Computed values

## BiBO3 [Pna21]
r2SCAN results
volume: 12.4 Å³/atom
measured: BiBO3 (P21/c): volume 13.07 Å³/atom (diffraction)

## Sc5Cl8 [C2/m]
r2SCAN results
volume: 24.6 Å³/atom

## GdRh2B2C [I4/mmm]
r2SCAN results
volume: 12.4 Å³/atom

## natrochalcite-type NaNi2Mo2O10H3
r2SCAN+U results
volume: 11.0 Å³/atom

## Sc3Ni2ZnAl3 [P-62m]
r2SCAN results
volume: 16.3 Å³/atom

## Zr3Be5Zn [P-6m2]
r2SCAN results
volume: 14.2 Å³/atom

## AgSn2SbTe4 [R-3m]
r2SCAN results
volume: 30.5 Å³/atom

## VO2 [P4/nmm]
r2SCAN results
volume: 10.4 Å³/atom
measured: VO2 (P21/c): volume 9.79 Å³/atom (diffraction)